crystal & space group & system & observed & theory & result \\
\hline
YMoN$_{2}$ & #194 & - & - & DFT (r2SCAN) & bulk modulus 239 GPa \\
CoAl$_{5}$ (0 0 1) surface & #140 & spin-unpolarized & - & DFT (r2SCAN) & surface energy 1.53 J/m2 \\
GaTaO$_{3}$ & #148 & - & - & r2SCAN+rVV10 & exfoliation energy 16.49 meV/Å² \\
LiNbO3-type MgTiO$_{3}$ & #161 & - & MgTiO3 (R-3): bulk modulus = 161 GPa (single crystal, high-pressure single-crystal X-ray diffraction) & r2SCAN+U & bulk modulus 178 GPa \\
Cd$_{3}$TeSe$_{2}$ & #36 & - & - & DFT (r2SCAN) & electronic permittivity by r2SCAN 6.72 \\
Ag$_{16}$CuCd$_{8}$Si$_{7}$O$_{32}$ & #1 & - & - & hybrid DFT (HSE06) & theoretical band gap 1.03 eV \\
tetragonal BaO$_{2}$ (0 0 1) surface & - & against: CdTe & - & r2SCAN+rVV10 & semilocal ionisation energy 4.67 eV; semilocal electron affinity 2.02 eV \\
GdCuS2 & P21/c & - & - & r2SCAN+rVV10 & elongation of the equilibrium shape 1.05; flatness of the equilibrium shape 1.17; share of the equilibrium shape on its main form of face 30 %; mean surface energy of the equilibrium shape 0.81 J/m²; formation energy of a 5 nm particle -1.491 eV per atom; sphericity of the equilibrium shape 0.91 \\
Ca3V2O8 & R-3m & - & Ca3V2O8 (trigonal whitlockite-related, R3c): bulk modulus = 69 GPa (296 K, high-pressure synchrotron powder XRD) & DFT (r2SCAN) & bulk modulus 95 GPa \\
Ag16BiGa7Al8S32 & I-4 & - & - & r2SCANh & volume 21.7 Å³/atom \\
Cd4TeS3 & I-42m & - & - & the study of doping limits (r2SCAN+rVV10, against HSE06's band edges) & p-type doping limit above the valence-band top 0.04 eV; n-type doping limit below the conduction-band bottom -0.72 eV; lower doping limit -0.72 eV \\
Ni$_{2}$TiSi & #194 & - & - & DFT (r2SCAN) & bulk modulus 200 GPa \\